hexagonal ZrMoN2 (space group P-6m2) by DFT-PBEsol → bulk modulus 252 GPa
cubic Rh3Ge (space group Pm-3m) by DFT-PBE → density of states within about 0.2 eV of the Fermi level 1.242 states/eV per atom, mean Fermi velocity 2.385 10⁵ m/s, shear modulus (Hill average) 57.63 GPa, Young's modulus (Hill average) 158.7 GPa, elastic constant C11 247.1 GPa, elastic constant C12 197.7 GPa
orthorhombic AgTaW2 (space group Cmm2) by PET-OMat-S (machine-learned potential) → bulk modulus 191 GPa
1T-NiTe2, -2% uniaxial strain along [0001] by PBE+D3(BJ) → volume 22 Å³/atom [measured: unstrained NiTe2 (P-3m1): volume = 22.94 Å³/atom (diffraction)]
orthorhombic SnTeO4 (space group Cmmm), at 15 GPa by GW (G0W0 from PBE) → calculated band gap 1.2 eV
Sc5GaN6 (space group P-6m2) by DFT-PBEsol (remark: without LO-TO splitting) → highest zone-center phonon 683 cm-1
orthorhombic TiSi2O6 (space group C222), -3% biaxial strain in the (001) plane, other dimensions held by r²SCAN0 → calculated smallest direct gap 7.307 eV
trigonal HfSnS2Se2 (space group P3m1) by GW (G0W0 from PBE) → calculated band gap 1.3 eV
ZrTi3O8 (space group P-4m2), -2.4% biaxial strain in the (001) plane by GFN1-xTB (tight binding) → energy relative to the unstrained cell 6.800 meV/atom, mean in-plane stress, positive in tension -4.178 GPa
A-type La2O3, +1.6% biaxial strain in the (0001) plane by DFT-r2SCAN → calculated band gap 4.1 eV [measured: unstrained La2O3 (P-3m1): band gap = 5.4 eV]
hexagonal LiMnF3 (space group P6_322) by DFT-PBE (remark: not the ground state) → largest spin moment on one atom 4.591 μB, energy relative to the Pccn structure 6.67 meV/atom
rutile MnF2 (space group P4_2/mnm) by DFT-PBE → transverse speed of sound in a polycrystal 2.696 km/s, elastic Debye temperature 379.2 K [measured: transverse speed of sound = 2.841 km/s (rutile, 300 K, Hill average of single-crystal constants, pulse ultrasonic), Debye temperature = 393 K (from elastic constants)]
orthorhombic GeZrO4 (space group Pmmn) by DFT-r2SCAN → electron effective mass 0.31 m_e
tetragonal Hf4CN2 (space group I-4m2) by DFT-r2SCAN → density of states within about 0.2 eV of the Fermi level 0.542 states/eV per atom
trigonal WMoN2 (space group P-3m1) by DFT-PBEsol → density of states within about 0.4 eV of the Fermi level 0.367 states/eV per atom, energy relative to the P3m1 order with 12% unlike pairs 0.428 meV/atom
V2Se2Te, ultrathin sheet by DFT-PBEsol → magnetic moment 0.5 μB/atom
tetragonal CoFe (space group I4_1/amd) by DFT-r2SCAN → calculated band gap 0.0 eV [measured: CoFe (phase not stated): band gap = 0 eV (metallic, no gap)]
orthorhombic LiScSTe (space group Pmm2), -1% biaxial strain in the (001) plane by DFT-PBEsol → energy relative to the unstrained cell 1.884 meV/atom, mean in-plane stress, positive in tension -1.278 GPa
Hg4Sn2S5Te (space group P3m1), at 0.5 GPa by DFT (LDA) → density of states within about 0.4 eV of the Fermi level 0.232 states/eV per atom
trigonal Zn3SeTe2 (space group P3m1) by Stillinger-Weber (force field) → bulk modulus 69 GPa
Hg6Si2O7 (space group C2/m), -0.5% uniaxial strain along [010] by DFT-PBEsol → hole mass (harmonic mean over directions) 0.741 m_e
tetragonal TaMoCo6 (space group P4/mmm) by DFT-PBE → formation energy -0.1 eV/atom
WS2, ultrathin sheet by DFT-PBEsol → mean in-plane Young's modulus of the sheet 148.3 N/m
monoclinic ScAl3N4 (space group Pm) by DFT-PBEsol → electron effective mass 0.33 m_e
monoclinic FeCo2S4 (space group C2/m), on the lattice of FeCo2Se4 by DFT-PBE → density of states within about 0.2 eV of the Fermi level 0.776 states/eV per atom, spin polarisation near the Fermi level -42.97 %, largest spin moment on one atom 2.943 μB
monoclinic Ti2W3Cu (space group C2), at 12 GPa by DFT-PBEsol → density of states within about 0.2 eV of the Fermi level 1.001 states/eV per atom
tetragonal Si3C (space group P-4m2), +3.6% biaxial strain in the (001) plane by DFT-PBEsol (remark: without LO-TO splitting) → highest zone-center phonon 585 cm-1
tetragonal In3Al2N5 (space group I-4m2) by DFT-PBEsol → hole mass (harmonic mean over directions) 0.221 m_e
hexagonal Zn2SbI (space group P-6m2), at 0.5 GPa by revPBE → lowest optical phonon at the zone centre (negative if imaginary) 19.64 cm⁻¹
tetragonal RbLaAu4O8 (space group I-4), -3.6% biaxial strain in the (001) plane by MACE-MPA-0 (machine-learned potential) → volume 14 Å³/atom
hexagonal Zn2Al2O5 (space group P6_3/mmc) by DFT-PBEsol → volume 10 Å³/atom
rhombohedral MgZnGe2O6 (space group R3) by rigid-ion Morse (force field) → shear modulus (Hill average) 89.67 GPa, Young's modulus (Hill average) 232.3 GPa, elastic constant C11 383.4 GPa, elastic constant C12 147.9 GPa, elastic constant C13 88.78 GPa, elastic constant C33 309.0 GPa